Benchmark for PON3H6 (P21/c)

Volume
- measured: 9.05 Å³/atom (diffraction)
- calculated, r2SCAN+rVV10: 8.49 Å³/atom